formula & symmetry & case & method & remark & result & observed \\
\hline
Co1 Cu1 Pt4 Ru2 & P4/mmm & - & DFT (LDA) & - & magnetic moment per atom 0.4 μB per atom & - \\
Au6 In1 Sb1 & I4/mmm & - & DFT-PBEsol & - & density of states N(E) averaged over approximately E_F ± 0.2 eV 0.299 states/eV per atom; G_VRH 24.50 GPa; modulus of elasticity (Hill average) 69.13 GPa; elastic modulus C11 172.6 GPa; elastic modulus C12 76.91 GPa; elastic modulus C13 119.4 GPa & - \\
C8H6F3NO & P-1 & at 3 GPa & HSE06+D3(BJ) & - & mean atomic volume 8 Å³/atom & C8H6F3NO (P-1) at ambient pressure: volume 10.30 Å³/atom (150 K, diffraction) \\
Rh1 Ta1 & Pm-3m & - & RPA@PBEsol & doubtful: it includes the strain energy of another functional's geometry & E_form -0.3 eV per atom & - \\
C4Se6 & P21/c & - & HSE06+D3(BJ) & - & calculated minimum direct band gap 1.823 eV; hole effective mass m_h* harmonically averaged over directions 1.218 m₀ & - \\
Ag1 F6 S16 Sb1 & C2/c & P = 0.5 GPa & DD-r2SCANH & - & calculated minimum direct band gap 4.477 eV & - \\
Na1 S4 Sc1 Sn1 & Imma & - & DFT-PBEsol & - & average electron effective mass 0.20 m₀ & - \\
Mo1 Ru5 & Cmmm & +2% (001) biaxial strain & PET-OMat-S (machine-learned potential) & - & mean atomic volume 14 Å³/atom & - \\
YRhC & P42/mmc & - & hybrid DFT (HSE06) & without LO-TO splitting & maximum zone-center phonon frequency (no LO-TO splitting) 813 cm-1 & - \\
As1 Ir1 Te1 & Pca21 & uniaxial strain ∥ [010]: -0.75% & TASK & - & hole effective mass m_h* harmonically averaged over directions 0.320 m₀; 50th-percentile optical transition energy 4.231 eV & - \\
N8 Ti3 Y5 & I4/mmm & C2/m chemical order, 58% hetero-pairs & hybrid DFT (HSE06) & doubtful: it includes the strain energy of another functional's geometry & E_form -1.6 eV per atom & - \\
InYSe2 & Cmme & - & DFT (r2SCAN) & - & mean atomic volume 26 Å³/atom & - \\
Fe2 S4 V1 & Cm & - & DFT (r2SCAN) & doubtful: the cells may be in different spin or electronic states, so their differences needn't come from the stated change & a-axis length 11.74 Å; unit-cell parameter b 3.240 Å; c 5.645 Å; calculated density 4.974 g/cm^3; average nearest-neighbor distance 2.243 Å; angle between the a and c axes of the conventional cell 115.3 deg & - \\
Ba2IrCuO6 & I4/m & - & DFT (r2SCAN) & doubtful & density of states N(E) averaged over approximately E_F ± 0.2 eV 0.404 states/eV per atom; maximum local spin moment 1.464 μB & - \\
cubic barium disilicide & - & +1.5% biaxial strain in (001), no Poisson relaxation & DFT-PBEsol & - & strain-induced change in total energy 4.230 meV atom⁻¹; mean in-plane stress (negative in compression) 1.842 GPa & - \\
C10H10O2S2 & C2/c & +0.75% (010) biaxial strain & rVV10 & - & average electron effective mass 2.58 m₀ & - \\
C3H6N10O3 & P1 & P = 8 GPa & r2SCAN+D3(BJ) & - & calculated minimum direct band gap 1.615 eV & - \\
Au3 In2 & Fddd & - & TASK & - & density of states N(E) averaged over approximately E_F ± 0.2 eV 0.268 states/eV per atom & - \\
F1 H3 Pb1 & Pnma & - & rev-vdW-DF2 & - & E_form -0.2 eV per atom & - \\
Pt1 S2 Se2 Ta1 & P2/m & P = 2 GPa & rev-vdW-DF2 & - & mean atomic volume 20 Å³/atom & - \\
carbon monoxide & Pnma & - & DFT (LDA) & - & calculated minimum direct band gap 5.496 eV & - \\
Co5 Fe1 Ga2 & I4/mmm & uniaxial strain ∥ [100]: +2% & DFT (LDA) & - & magnetic moment per atom 1.1 μB per atom & - \\
ordered Zr0.75Ti0.25O2 & I-42m & +1.6% biaxial strain in (001), no Poisson relaxation & mBJ & - & calculated minimum direct band gap 4.374 eV & - \\
As4 La2 Mn1 Ru3 & P-4m2 & - & SevenNet-0 (machine-learned potential) & - & bulk modulus 104 GPa & - \\